{"formula": "MoMnSe4", "sg": "Cm", "xc": "r2SCAN+rVV10", "volume [Å³/atom]": 21.0}
{"formula": "Mg0.938Cu0.062O", "sg": "Fm-3m", "case": "random alloy", "xc": "DFT (r2SCAN)", "volume [Å³/atom]": 9.3}
{"formula": "hexagonal WO3", "sg": "P6/mmm", "lab value": "volume = 14.99 Å³/atom (diffraction)", "xc": "DFT (r2SCAN)", "volume [Å³/atom]": 14.9}
{"formula": "Nb2.25Mo0.75B2", "sg": "P4/mbm", "case": "random alloy", "xc": "DFT (r2SCAN)", "volume [Å³/atom]": 12.3}
{"formula": "CaV0.125Ti0.875O3", "sg": "Pnma", "case": "random alloy", "xc": "r2SCAN+U", "volume [Å³/atom]": 11.1}
{"formula": "CrTiAs", "sg": "P-62m", "xc": "DFT (r2SCAN)", "volume [Å³/atom]": 14.9}
{"formula": "15R-ZnS", "lab value": "volume = 19.85 Å³/atom (15-layer polytype, diffraction)", "xc": "DFT (r2SCAN)", "volume [Å³/atom]": 19.6}
{"formula": "Zr0.95Sn0.05O2", "sg": "P2_1/c", "case": "random alloy", "xc": "DFT (r2SCAN)", "volume [Å³/atom]": 11.8}
{"formula": "Ga5Y3O12", "sg": "Ia-3d", "lab value": "volume = 11.55 Å³/atom (diffraction)", "xc": "DFT (r2SCAN)", "volume [Å³/atom]": 11.6}
{"formula": "Fe2Y2O7", "sg": "Fd-3m", "xc": "DFT (r2SCAN)", "volume [Å³/atom]": 11.3}
{"formula": "NbEu3O6", "sg": "P2_1/c", "xc": "DFT (r2SCAN)", "volume [Å³/atom]": 14.3}
{"formula": "Ni0.75Fe2.25Ge", "sg": "Pm-3m", "case": "random alloy", "xc": "DFT (r2SCAN)", "volume [Å³/atom]": 12.0}